| crystal | symmetry | system | method | remark | result | experimental value |
|---|---|---|---|---|---|---|
| PtSeS | P2$_{1}$2$_{1}$2$_{1}$, orthorhombic | - | r²SCAN+rVV10 | - | computed E$_{g}$^dir 1.38 eV | - |
| gamma-Be$_{2}$(BO$_{3}$)F | - | - | HSE06 | - | computed E$_{g}$^dir 8.29 eV | - |
| La2YbNi2 | Cmmm | - | r2SCAN | the magnetic order is undecided | net spin moment 0.0 μ_B/atom | - |
| BeS | Pm$\bar{3}$n, cubic | - | PBEsol, quasi-harmonic to first order | - | direction-averaged linear CTE at 300 K from PBEsol 4.6 ×10⁻⁶ K⁻¹; linear thermal expansivity α averaged from 300 K to 1000 K using the PBEsol functional 6.8 ×10⁻⁶ K⁻¹; thermodynamic Gruneisen parameter γ$_{th}$ from PBEsol at T = 300 K 0.58; PBEsol temperature derivative of pressure at constant volume at 300 K 1.01 MPa/K | - |
| Cs$_{2}$ZrO$_{3}$ | Cmcm, orthorhombic | - | HSE06 | - | computed band gap 5.4 eV | - |
| Zr2Ni2Sn | P4/mbm | - | r2SCAN | - | ΔH$_{f}$ -0.6 eV atom⁻¹ | - |
| La$_{3}$SiBr$_{3}$ | Pm$\bar{3}$m, cubic | - | r2SCAN | - | phonon-limited resistivity at 300 K along the most conductive direction (r2SCAN) 42.03 uOhm cm; ratio of the largest to the smallest principal resistivity calculated with r2SCAN 1; ρ$_{ph}$(77 K) from Ziman's formula with r2SCAN 7.33 uOhm cm; temperature coefficient of the phonon-limited resistivity at 300 K in r2SCAN 0.36 % per K; τ$_{Drude}$ (300 K, r2SCAN) 10.7 fs; r2SCAN plasma frequency 3.29 eV | - |
| Zr$_{2}$Ge$_{2}$SbTe | P4mm, tetragonal | - | phonons alone in r²SCAN, at 300 K | - | r2SCAN electron mean free path at 300 K 9.0 nm | - |
| ScOCl | R$\bar{3}$m, rhombohedral | - | HSE06 | - | computed E$_{g}$^dir 5.96 eV | - |
| K$_{2}$UO$_{4}$ | Pbam, orthorhombic | temperature: 300 | Boltzmann equation in PET-OMat, on a structure that the potential relaxed and DFT didn't | - | mean phonon thermal conductivity κ$_{ph}$ at 300 K from the Peierls-Boltzmann equation with a learned interatomic potential 3.33 W/m·K; largest principal value of the lattice thermal conductivity tensor at 300 K (machine learning interatomic potential, phonon BTE) 6.98 W/m·K; min. principal κ$_{L}$ (300 K, BTE, MLIP) 1.48 W/m·K; max-to-min anisotropy ratio of the phonon thermal conductivity at 300 K from BTE calculations with a machine-learned force field 4.71; orientation-averaged phonon thermal conductivity at 300 K excluding phonon-isotope scattering (BTE with MLIP force constants) 3.35 W/m·K; mean relative phonon linewidth at 300 K (BTE, machine-learning potential) 3.3 % | - |
| CaHg$_{2}$TiF$_{6}$ | Fm$\bar{3}$m, cubic | - | TASK | - | computed TASK lowest direct band gap minus fundamental band gap 0.12 eV | - |
| In$_{3}$Te$_{2}$Se | C2/m, monoclinic | - | r2SCAN | - | density 5.59 g/cm3; decomposition energy (negative if stable) 50 meV per atom; cohesive energy 2.87 eV atom⁻¹ | - |
| Ti$_{4}$C$_{3}$N | Pm$\bar{3}$m, cubic | - | PBEsol | - | direction-averaged CLTE (PBEsol, full QHA, T = 300 K) 6.3 ×10⁻⁶ K⁻¹; PBEsol percentage of the other modes' thermal expansion cancelled at 300 K by phonons that stiffen on expansion 0.0 % | - |
| CuS | P$\bar{3}$m1, trigonal | - | a learned potential, harmonic, on a structure that the potential relaxed and DFT didn't | - | lowest Γ-point optical phonon frequency from a machine-learned potential (negative if imaginary) -28 cm⁻¹; highest Γ-point phonon frequency without LO-TO splitting (machine-learning potential) 492 cm⁻¹; lowest phonon frequency at cell-doubling wavevectors from a machine-learning potential (negative if imaginary) -24 cm⁻¹; frequency of the most unstable phonon mode with a machine-learned interatomic potential (negative, or 0 if all modes are stable) -28 cm⁻¹; upper limit of the phonon spectrum predicted by an ML potential 492 cm⁻¹ | CuS (P63/mmc): highest zone-centre phonon 475 cm⁻¹ (film, Raman spectroscopy) |
| YAgSn$_{2}$ | I4/mcm, tetragonal | - | r2SCAN | - | computed band gap 0.0 eV | - |
| Pb$_{2}$(CO$_{3}$)I$_{2}$ | P2$_{1}$/c, monoclinic | - | r²SCAN+rVV10 | - | mean atomic volume 22 Å³ per atom | - |